{"formula": "simple cubic arsenic", "xc": "AM05", "remark": "doubtful", "average vF [10⁵ m/s]": 15.77}
{"formula": "Ga4As3Sb", "sg": "Cm", "xc": "r2SCAN", "mean atomic volume [Å^3/atom]": 24.2}
{"formula": "ordered Si0.5Sn0.5", "sg": "Cm", "xc": "PBEsol", "electronic DOS g(EF) [states/eV per atom]": 0.434}
{"formula": "CaCdZn4O6", "sg": "Cm", "xc": "r2SCAN", "remark": "doubtful: it includes the strain energy of another functional's geometry", "formation enthalpy [eV atom⁻¹]": -1.73}
{"formula": "ordered Ge0.2Sn0.8S", "sg": "I4/mmm", "xc": "PBEsol", "formation enthalpy [eV atom⁻¹]": -0.40}
{"formula": "ordered In0.5Al0.5Sb", "sg": "P-4m2", "xc": "MACE-MPA-0 (machine-learned potential)", "formation enthalpy [eV atom⁻¹]": -0.14}
{"formula": "ordered Cd0.5Zn0.5Te", "sg": "Cm", "case": "+3% biaxial strain in the (001) plane", "xc": "r2SCAN", "effective mass of electrons [m_e]": 0.10}
{"formula": "HfTi2VN4", "sg": "P2/m", "case": "on the lattice of HfTi2NbN4", "xc": "AM05", "net spin moment [μB/atom]": 0.09}
{"formula": "Zn3Se2S", "sg": "Cmc21", "xc": "MACE-MPA-0+D3(BJ) (machine-learned potential)", "mean atomic volume [Å^3/atom]": 21.8}
{"formula": "Ru4CoNiAl6", "sg": "Cmmm", "xc": "optB86b-vdW", "net spin moment [μB/atom]": 0.04}
{"formula": "ordered FeS0.5Se0.5", "sg": "P2_1/m", "xc": "PBEsol", "net spin moment [μB/atom]": 0.00}
{"formula": "Ba2CaOsO6", "sg": "Fm-3m", "case": "+2.25% biaxial strain in the (111) plane", "xc": "PET-OMat-S (machine-learned potential)", "mean atomic volume [Å^3/atom]": 15.5, "observed": "unstrained Ba2CaOsO6 (Fm-3m): volume 14.60 Å³/atom (diffraction)"}
{"formula": "WC-type molybdenum monocarbide", "case": "+2.25% shear strain between [1-100] and [11-20]", "xc": "PET-OMAD-S (machine-learned potential)", "frequency of the lowest Γ-point optical mode (negative values denote imaginary frequencies) [cm^-1]": 577.6}
{"formula": "LuInTa2O8", "sg": "P2", "xc": "PBEsol", "mean atomic volume [Å^3/atom]": 12.3}
{"formula": "ordered CuGaSe0.5S0.5Te", "case": "two-dimensional crystal", "xc": "PBE", "remark": "doubtful", "work function Φ [eV]": 4.52}
{"formula": "MoP (molybdenum monophosphide)", "sg": "P-6m2", "case": "-2.4% uniaxial strain along [0001]", "xc": "PBEsol", "frequency of the lowest Γ-point optical mode (negative values denote imaginary frequencies) [cm^-1]": 416.6}
{"formula": "PbHgTe2", "sg": "R3m", "case": "+3.6% biaxial strain in the (0001) plane", "xc": "r²SCAN+D3(BJ)", "effective mass of electrons [m_e]": 0.25}
{"formula": "ZrPtS4", "case": "sheet, +2% uniaxial strain in its plane, at right angles to a shortest lattice vector, other dimensions held", "xc": "GFN1-xTB (tight binding)", "energy difference ΔE with respect to the unstrained lattice [meV atom⁻¹]": 1.773, "in-plane uniaxial stress (+ tensile, − compressive) [N/m]": 0.783}
{"formula": "AgGaTe2 (silver gallium ditelluride)", "sg": "Ama2", "xc": "PET-OMat-S (machine-learned potential)", "mean atomic volume [Å^3/atom]": 32.1, "observed": "AgGaTe2 (I-42d): volume 29.51 Å³/atom (diffraction)"}
{"formula": "CuAlTi2O6", "sg": "R3", "xc": "PBE+rVV10L", "remark": "doubtful: it includes the strain energy of another functional's geometry", "formation enthalpy [eV atom⁻¹]": -2.63}
{"formula": "Be2RuPt", "sg": "P4/mmm", "case": "at 2 GPa", "xc": "PBE", "density of states N(E) averaged over approximately EF ± 0.2 eV [states/eV per atom]": 0.587, "average vF [10⁵ m/s]": 4.994}
{"formula": "NiAl2B6", "sg": "R-3m", "xc": "MACE-MPA-0 (machine-learned potential)", "elastic stiffness c44 [GPa]": 13.09, "polycrystalline Poisson's ratio ν (Hill average)": 0.392}
{"formula": "LiMg7", "sg": "P-6m2", "xc": "LDA", "formation enthalpy [eV atom⁻¹]": -0.02}
{"formula": "ordered Mg0.5Zn0.5O", "sg": "P3m1", "case": "P3m1 order with 38% unlike pairs", "xc": "PBE+D3(BJ)", "mean atomic volume [Å^3/atom]": 12.0}